DFT results

Calculations on PaPt5 (P-3m1) (spin-restricted) with r2SCAN yield a volume of 17.1 Å³/atom. Calculations on ScNiSi (Pnma) with r2SCAN+rVV10 yield a volume of 14.6 Å³/atom. In experiments on it, the volume is 14.81 Å³/atom (diffraction). With HSEsol, we obtain for Ag16HgCd7Si8S32 (Cm) a volume of 21.6 Å³/atom. With r2SCAN+rVV10, we obtain for Ag2CuAsSe4 (I-4) a volume of 23.9 Å³/atom. With r2SCAN+rVV10, we obtain for NH4GaF4 (I4/mcm) a volume of 8.6 Å³/atom. With HSE06, we obtain for eulytine (Bi4Si3O12) a volume of 14.6 Å³/atom. Experiment gives Bi4Si3O12 (I-43d) a volume of 14.28 Å³/atom (diffraction). With r2SCAN, we obtain for Ti16Ge4BN7 (Pm) (spin-restricted) a volume of 12.5 Å³/atom. With r2SCAN+rVV10, we obtain for Ag16Zn8CrSn7Te8S24 (Cm) a volume of 24.1 Å³/atom. With r2SCAN, we obtain for ordered YAs0.5P0.5 (R-3m) a volume of 23.8 Å³/atom. With r2SCAN, we obtain for HfRh3Ge2 (P63/mmc) a volume of 15.1 Å³/atom. Calculations on Ba5Rh2 (C2/c) with r2SCAN yield a volume of 39.1 Å³/atom. With r2SCAN+rVV10, we obtain for CoCdIn2 (P42/mnm) a volume of 19.8 Å³/atom.